Simulation summary

## zirconium germanate in I-4m2
GGA-PBE results
volume per atom: 13.0 A^3/atom
measured: ZrGeO4 (I41/a): volume 10.41 Å³/atom (diffraction)

## Ba2LaCu2TlO7 in Pmm2, [001] axis strained uniaxially by +1%
r²SCAN results
longest Ba–X distance (X = first-shell neighbor): 2.947 angstrom
mean transverse strain ε_trans: -0.316 %

## K6ZnTe4 in P63mc
GGA-PBE results
lowest Γ-point phonon frequency excluding acoustic modes (imaginary reported as negative): 38.97 1/cm
average ε∞: 4.303
long-wavelength refractive index n∞ averaged over polarisation directions: 2.074

## ordered Hf0.25Ti0.25Zr0.5Te2, atomically thin sheet
GGA-PBEsol results
E_vac − EF: 4.95 eV

## ordered Ge0.5Sn0.5SSe, atomically thin sheet, in-plane εxx = εyy = -2.4%
GGA-PBEsol results
conduction band minimum below the vacuum level: 5.40 eV

## CdCoO3 in P4/mmm, started as P4/mmm
GGA-PBEsol results
remark: doubtful
lattice parameter a: 3.604 angstrom
unit cell dimension c: 3.941 angstrom

## Li2TaNbO6 in C2, +3% uniaxial strain along [001]
PW91 results
remark: doubtful
direction-averaged hole mass mh (harmonic mean): 1.614 m0

## zirconium nitride chloride, atomically thin sheet, in-plane εxx = εyy = -1.2%
r²SCAN results
conduction band minimum below the vacuum level: 4.27 eV

## Al4Sb3Bi in P-4m2
SevenNet-0+D3(BJ) (machine-learned potential) results
formation energy: -0.03 eV/atom

## cesium hexaiodostannate double perovskite
r²SCAN results
volume per atom: 46.1 A^3/atom
measured: volume 43.67 Å³/atom (293 K, diffraction)

## ordered Cd0.5Zn0.5O in P-4m2, in the MgZnO2 lattice
GGA-PBE results
average nearest-neighbor distance ⟨dNN⟩: 1.952 angstrom
average distance from the Cd site to its 4 nearest neighbors: 2.101 angstrom

## ReMoWSe9 in P3m1
LDA results
formation energy: 0.26 eV/atom

## ordered In0.375Al0.625P in Cm
GGA-PBEsol results
remark: doubtful
me*: 0.34 m0

## CsNiGaF6 in Imma
PBE+U results
magnetization M: 0.00 Bohr magnetons per atom

## MgPbGe2N4 in Cm, external pressure of 7.5 GPa
MACE-MPA-0 (machine-learned potential) results
volume per atom: 13.2 A^3/atom

## L12 Ni3Mn in Pm-3m, +1% biaxial strain parallel to (111), zero out-of-plane strain
GGA-PBE results
calculated band gap Eg: 0.00 eV
measured: unstrained Ni3Mn (ordered fcc, Pm-3m): band gap 0 eV (metallic, no gap)

## ordered Ta0.5Nb0.5O2 in Cmmm
LDA results
remark: doubtful: it includes the strain energy of another functional's geometry
formation energy: -2.94 eV/atom

## ordered Na0.5Li0.5TaO2 in P-3m1, (0001) biaxial strain, ε = +1.6%
GGA-PBEsol results
volume per atom: 10.4 A^3/atom

## Na2PdC2 in P-3m1
PBEsol+SOC results
me*: 0.21 m0

## Co3Pb2S2 in R-3m
GGA-PBEsol results
formation energy: -0.28 eV/atom

## Na3HfF8 in Cmcm, -4.5% biaxial strain in the (010) plane
GGA-PBE results
remark: doubtful
shortest Hf nearest-neighbour distance: 1.987 angstrom

## CuAgCl2 in P-4m2
GFN1-xTB (tight binding) results
remark: doubtful: it relaxed to a cell whose proportions differ from the given one's by over 8%; without LO-TO splitting
highest optical phonon frequency at Γ: 239 1/cm

## W5Co3Pt2 in P4/mmm, +4.5% shear, axes [001] and [100]
LDA results
N(E) within ~0.2 eV of EF: 0.632 states/eV per atom
E_strained − E_unstrained: 17.70 meV per atom
shearing stress: 9.266 GPa

## Mo4S4Se3Te in Pm
r2SCAN+rVV10 results
ρ: 6.050 g/cm³
average nearest-neighbor distance ⟨dNN⟩: 2.458 angstrom
lattice parameter a: 5.632 angstrom
lattice parameter b: 3.269 angstrom
unit cell dimension c: 13.07 angstrom
conventional unit cell angle β: 90.70 degrees